Calculated properties

[MACE-MPA-0 (machine-learned potential)] L12 PtFe3 (Pm-3m, no. 221), +1.5% uniaxial strain along [110]: V/N = 13.1 Å³ per atom; vs experimental value: unstrained PtFe3 (Pm-3m): volume = 12.97 Å³/atom (diffraction)
[TM] Zn2Pd5Cd (P4_2/mmc, no. 131) (remark: doubtful: it includes the strain energy of another functional's geometry): heat of formation = -0.41 eV atom⁻¹
[GGA-PBEsol] NiRu2PtGe4 (Pm, no. 6): heat of formation = -0.36 eV atom⁻¹
[PBEsol+DMFT] Pd2Pt5In (I4/mmm, no. 139): largest paramagnetic-state d-shell local moment at long times = 0.053 μ_B, largest equal-time local magnetic moment of any d shell = 0.749 μ_B, mass enhancement factor = 1.026
[SCAN] Au2CdGeTe4 (Amm2): average DOS within approximately ±0.2 eV of the Fermi level = 0.407 states/eV per atom
[GGA-PBEsol] CuAl6 (C2/m), at 10 GPa: average DOS within approximately ±0.2 eV of the Fermi level = 0.321 states/eV per atom
[PET-OMat-S (machine-learned potential)] La5P4Sb (Immm): V/N = 29.1 Å³ per atom
[GGA-PBEsol] Sc6AlGaO (P42/mmc): V/N = 18.3 Å³ per atom